We ran HSE on TmO(OH) (P21/m) (remark: 4f levels left out) and found that its calculated least direct gap is 5.74 eV. We ran HSEsol on Rb2PdAs2 (Cmcm, #63) and found that its calculated least direct gap is 1.77 eV, its density is 4.72 g/cm³ and its energy above competing phases is -92 meV/atom. We ran r2SCAN+rVV10 on γ-ferric oxyhydroxide (Cmc21, #36) and found that its volume is 9 Å³ per atom. As measured, FeO(OH) (Cmc21) has a volume of 9.32 Å³/atom (diffraction). We ran r²SCAN on Fe3Ti2O8 (C2/m, #12) and found that its volume is 11 Å³ per atom.